crystal; symmetry; case; theory; calculated band gap [eV]; measured
SrMg2InGe; I4mm; (100) surface, 6.8 Å film; DFT-r2SCAN; 0.00; -
rock-salt ScAs(001) slab; Fm-3m, No. 225; t_film = 13.5 Å; DFT-PBEsol; 0.00; bulk ScAs (Fm-3m): band gap = 0 eV (metallic, no gap)
Ga6 Mg5 Zn1(001) slab; Immm, No. 71; t_film = 6.3 Å; DFT-HSE06; 0.00; -
Ge6 Mo1 Zr2(001) slab; C222, No. 21; t_film = 13.7 Å; DFT-HSE06; 0.00; -
Pt8 Rh1; I4/mmm, No. 139; -; HISS; 0.00; -
Ga1 Mg1 Pd2 Sr1(100) slab; I-4m2, No. 119; t_film = 6.3 Å; HISS+SOC; 0.00; -
Cr1 V5 W4(110) slab; P4/mmm, No. 123; t_film = 8.5 Å; HSE12s; 0.00; -
Cu1 Ir1 Mg3; Cmcm, No. 63; -; DFT-HSE06; 0.00; -
Ca3HfTi2Ir3Ga3; Imm2; -; DFT-HSE06; 1.30; -
ordered HgS0.4Se0.6; Cm, No. 8; -; DFT-PBEsol; 0.00; -
Bi2 F8 Zn1(010) slab; C2/m, No. 12; t_film = 3.7 Å; HISS; 6.11; -
Au2 Mg1 Y1(10-10) slab; P6_3/mmc, No. 194; t_film = 8.0 Å; DFT-HSE06; 0.00; -